Calculated properties

formula & space group & method & volume [Å³/atom] & observed \\
\hline
hafnium telluride (HfTe₅) & #63 & r2SCAN+rVV10 & 33.6 & volume 32.95 Å³/atom (diffraction) \\
Mn₂PO₃N & #8 & r2SCAN+rVV10 & 13.1 & - \\
L12 Ni₃In & - & DFT-PBEsol & 12.5 & - \\
YSb₃Se₆ & #160 & r2SCAN+D4 & 27.6 & - \\
CaSiAs2 & I-42d & r2SCANh & 24.1 & - \\
Cs5U2S4ICl8 & Immm & r2SCAN+rVV10 & 33.5 & - \\
cesium nickel oxide (CsNiO₂) & #46 & r2SCAN+rVV10 & 17.3 & - \\
Tl₂TeI₆ & #14 & DFT-PBE & 44.4 & volume 40.12 Å³/atom (diffraction) \\